First-principles data

| Compound | Symmetry | System | Functional | Result | observed |
|---|---|---|---|---|---|
| FeCo3 | Pm-3m, #221 | - | DFT (PBE) | unit-cell parameter a 3.543 Å; crystal density 8.686 g/cm3; mean distance to the closest neighbouring atom 2.505 Å | - |
| NbWGeSi3 | Amm2, #38 | - | DFT (PBEsol) | unit-cell parameter a 4.609 Å; lattice parameter b 4.604 Å; c-axis lattice parameter 8.074 Å; crystal density 8.405 g/cm3; mean distance to the closest neighbouring atom 2.650 Å; shortest bond length from Nb to its first coordination sphere 2.656 Å | - |
| NiCu4 | C2/m | +0.5% biaxial strain in the (100) plane | DFT-LDA | unit-cell parameter a 8.205 Å; lattice parameter b 2.489 Å; c-axis lattice parameter 6.096 Å; crystal density 9.639 g/cm3; mean distance to the closest neighbouring atom 2.459 Å; shortest bond length from Ni to its first coordination sphere 2.456 Å | - |
| LiIO3 | P6_3, #173 | +1% axial strain in the [0001] direction | DFT (PBEsol) | unit-cell parameter a 5.399 Å; c-axis lattice parameter 5.113 Å; crystal density 4.678 g/cm3; mean distance to the closest neighbouring atom 1.881 Å; shortest bond length from I to its first coordination sphere 1.833 Å; longest I bond length in the first coordination shell 1.833 Å | unstrained LiIO3 (P63): a = 5.481 Å; unstrained LiIO3 (point group 6, P63): density = 4.5 g/cm³ |
| NbWSe4 | P-6m2, #187 | - | r²SCAN+rVV10 | unit-cell parameter a 3.380 Å; c-axis lattice parameter 13.00 Å; crystal density 7.652 g/cm3; mean distance to the closest neighbouring atom 2.564 Å; shortest bond length from Se to its first coordination sphere 2.547 Å; longest Se bond length in the first coordination shell 2.582 Å | - |
| CdI2-type PtSe2 | - | 3 GPa | PBE+D3(BJ) | unit-cell parameter a 3.753 Å; c-axis lattice parameter 4.670 Å; crystal density 10.29 g/cm3; mean distance to the closest neighbouring atom 2.514 Å; shortest bond length from Pt to its first coordination sphere 2.514 Å; longest Pt bond length in the first coordination shell 2.514 Å | PtSe2 (1T, P-3m1) at ambient pressure: a = 3.728, c = 5.081 Å; PtSe2 (P-3m1) at ambient pressure: density = 9.53 g/cm³ |
| Zr4AgCu | C2/m, #12 | +0.75% axial strain in the [010] direction | DFT (r2SCAN) | unit-cell parameter a 11.90 Å; lattice parameter b 3.273 Å; c-axis lattice parameter 6.526 Å; crystal density 7.279 g/cm3; mean distance to the closest neighbouring atom 2.912 Å; shortest bond length from Zr to its first coordination sphere 2.889 Å | - |
| CsMn2P2 | I4/mmm, #139 | - | DFT (PBEsol) | unit-cell parameter a 3.757 Å; c-axis lattice parameter 14.48 Å; crystal density 4.950 g/cm3; mean distance to the closest neighbouring atom 2.514 Å; shortest bond length from Mn to its first coordination sphere 2.251 Å; longest Mn bond length in the first coordination shell 2.251 Å | a = 4.074, c = 14.12 Å (10 K, X-ray powder diffraction) |